{"compound": "C40 tantalum disilicide", "experiment": "a = 4.771, c = 6.551 Å (CrSi2 type)", "method": "PBEsol", "unit cell dimension c [Å]": 6.560}
{"compound": "CeCoIn5", "space_group": "P4/mmm", "experiment": "a = 4.62, c = 7.56 Å (powder X-ray diffraction)", "method": "r2SCAN", "unit cell dimension c [Å]": 7.504}